With revTPSS, we obtain for BaCaPd10 (Pmmm) an average DOS within approximately ±0.4 eV of the Fermi level of 0.867 states/eV per atom. With PBEsol, we obtain for the (100) surface of LaTiPt2Zn (I-4m2) (8.1 Å film) a workfunction of 3.7 eV. Calculations on a neutral vacancy on the nitrogen sublattice (V_N) in tetragonal Ba2IrAgN (P4/mmm) (vs. pure elements, 30 atoms/cell) with r2SCAN yield a formation enthalpy of 3.9 eV. With PET-OMat-S+D3(BJ) (machine-learned potential), we obtain for monoclinic H4MnO2Cl2 (C2/m) (remark: not the ground state) a cell volume per atom of 13 Å^3/atom. When H4MnO2Cl2 (C2/m) is measured, the volume is 13.22 Å³/atom (diffraction). Calculations on a neutral O vacancy (site 1 of 2) in TlMo2O2Cl7 (P-1) (24-atom cell) with PBEsol (remark: doubtful: the result may have an error that comes from the set-up or the analysis) yield a highest spin moment of any atom of 1.983 μB. With PBEsol, we obtain for neutral boron at an interstitial site (B_i) in rhombohedral Ta3W2Mo3 (R-3m) (vs. pure elements, 32 atoms/cell) a formation enthalpy of 1.4 eV. With r2SCAN+SOC, we obtain for tetragonal Ti2MoGe2 (P4/mbm) (remark: doubtful: it includes the strain energy of another functional's geometry) an enthalpy of formation of -0.6 eV atom⁻¹. With PET-OMat-S (machine-learned potential), we obtain for monoclinic GaB2As3 (Cm) a cell volume per atom of 17 Å^3/atom. With PBEsol, we obtain for nitrogen on the oxygen site (N_O) (next to 1 As and 3 H) in monoclinic NaH4AsO5 (P21/m) (5% N substitution) a net μ_spin per cell of 1 μB. With r2SCAN, we obtain for rhombohedral NaLa2FeO6 (R-3) an a-axis length of 5.673 Å and a cell parameter along the c axis of 13.18 Å. Calculations on neutral nitrogen at an interstitial site (N_i) in rhombohedral RuPdSi4 (R-3m) (vs. pure elements, 24 atoms/cell) with LAK (remark: doubtful: it includes the strain energy of another functional's geometry) yield a formation enthalpy of -0.2 eV. With r2SCAN+SOC, we obtain for gallium on the arsenic site (Ga_As) in tetragonal Hf4IrAs (P4/mcc) (substitution level 1/4) an average DOS within approximately ±0.4 eV of the Fermi level of 0.847 states/eV per atom.